Within GGA-PBEsol, Ti2SnO6 (space group C222) is found to have a theoretical energy band gap of 3.57 eV.

An atomically thin sheet of boron antimonide (BSb) was studied in GGA-PBEsol, where its theoretical min. direct gap equals 0.321 eV.

Within GGA-PBEsol, ordered Hg0.2Cd0.8S (space group R3m, No. 160) is found to have a minimum optical phonon frequency ω_min at the Γ point (imaginary modes negative) of 22.71 1/cm.

Within TPSS, ruthenium monosilicide (RuSi) (space group P63/mmc, No. 194) is found to have a theoretical energy band gap of 0.00 eV. As measured, RuSi (P213) has a band gap of 0.26 eV (electrical transport).